Calculated properties

Within PET-OMat-S (machine-learned potential), a neutral Ga vacancy (V$_\text{Ga}$) (site 3 of 4) in Ga$_4$AlSb$_5$ (Cm) (30-atom cell, from the pure elements) is found to have an E$_{form}$ of 2.0 eV.
Within DFT (r2SCAN), VSiSb (P4/nmm) is found to have a N(E) within ~0.2 eV of E$_F$ of 0.200 states/eV per atom.
Within DFT (r2SCAN), Co-site Pt (Pt$_\text{Co}$) in CoNi$_2$Zn (I4/mmm) (1 in 8) (remark: doubtful) is found to have a total spin moment m$_s$ of the cell of 20.71 μB.
When YN (Fm-3m) is measured, the volume is 14.50 Å³/atom (diffraction). B1 yttrium mononitride was studied in MS-B86bl, where its average volume per atom equals 15 Å3/atom.